First-principles data

[HSE06+BSE] C2H4S2 (No. 33), under +2.25% shear between [010] and [100]: binding energy of the lowest zero-momentum exciton = 2.527 eV
[MACE-MPA-0 (machine-learned potential)] ZrBi2Sb (No. 36): G_VRH = 27.75 GPa, aggregate Young's modulus Y (VRH) = 73.61 GPa, νH = 0.326, polycrystalline P-wave velocity = 3.327 km s⁻¹, S-wave velocity of the polycrystalline material = 1.689 km s⁻¹, θD^el = 188.0 K
[PBEsol] IrTi4Al5 (No. 123): atomic volume = 15.4 Å³ per atom
[PBEsol+DMFT] HfMnCoRh (No. 216), under uniaxial strain of +0.5% in the [001] direction: largest local d moment surviving at long times in the paramagnet = 3.851 Bohr magnetons, largest instantaneous d-shell magnetic moment = 3.963 Bohr magnetons
[PBEsol] Zn2SiSe4 (Fd-3m): crystallographic density Dx = 5.421 g/cm³, average nearest-neighbor distance = 2.412 Å, lattice constant a = 10.52 Å, average Zn-site bond length (6 nearest neighbors) = 2.594 Å
[MACE-MPA-0 (machine-learned potential)] Y8CoAg2 (No. 12), under uniaxial strain of -0.75% in the [001] direction: atomic volume = 26.6 Å³ per atom
[r2SCAN] Ta2Co (I4/mcm): atomic volume = 15.3 Å³ per atom; vs measured: volume = 15.49 Å³/atom (diffraction)
[PBEsol] InGeP (No. 186), (11-20) plane strained biaxially by -4.5%: computed electronic band gap = 0.00 eV
[r2SCAN] IrCoCu2Al6 (No. 164), P-3m1 chemical order, 33% hetero-pairs: atomic volume = 14.6 Å³ per atom
[PBEsol] MnPtNiIn (F-43m), at 4 GPa: atomic volume = 14.4 Å³ per atom
[PBEsol] In4SiS4 (No. 9), under uniaxial strain of -2% in the [010] direction: maximum first-shell bond length around indium = 3.689 Å, strain averaged over the two transverse directions = 0.963 %
[vdW-DF3-opt1] V2AuAl (No. 139), using the Ta2AuAl cell parameters: computed electronic band gap = 0.00 eV
[PET-OMAD-S+D3(BJ) (machine-learned potential)] CdHgZn4Se6 (P3m1): atomic volume = 23.5 Å³ per atom
[HSE06] Ru2AgNiAl4 (P4mm) (remark: without LO-TO splitting): highest optical phonon frequency at Γ = 394 cm-1
[WC] CaIn2Pb (No. 123): θD^el = 171.7 K
[MACE-MPA-0 (machine-learned potential)] RuRh (No. 164): atomic volume = 14.0 Å³ per atom
[HSE06] ZnO2 (Pa-3), +1.5% uniaxial strain along [111]: lattice constant a = 4.906 Å, crystallographic density Dx = 5.478 g/cm³, average nearest-neighbor distance = 1.678 Å, shortest Zn–X distance (X in the first shell) = 2.111 Å, maximum first-shell bond length around zinc = 2.121 Å, strain averaged over the two transverse directions = -0.453 %; vs measured: unstrained ZnO2 (Pa-3): density = 5.5 g/cm³; unstrained ZnO2 (cubic, Pa-3): a = 4.871 Å (X-ray diffraction)
[LAK] Nb2VN3 (No. 139): mean density of states in a window of roughly ±0.2 eV centred on EF = 0.372 states/eV per atom, spin polarization ratio near the Fermi energy = 3.98 %, largest on-site spin moment = 1.892 Bohr magnetons
[WC] CsAuHgTe2 (No. 67) (remark: doubtful: it relaxed to a cell whose proportions differ from the given one's by over 8%): electron effective mass m* = 0.33 mₑ
[WC] FeAg3 (No. 221) (remark: not the ground state): lowest ω_opt(Γ) (< 0 if imaginary) = 116.5 cm-1
[r2SCAN] Mg3ZnSTe3 (R3m): electron effective mass m* = 0.22 mₑ
[PBEsol] Mg6ZnGa2 (No. 189): atomic volume = 19.4 Å³ per atom
[r2SCAN] KYCl2Br2 (No. 160): ΔHf = -2.30 eV/atom
[SevenNet-0 (machine-learned potential)] PdInF6 (No. 2), under uniaxial strain of +2.4% in the [100] direction: atomic volume = 14.7 Å³ per atom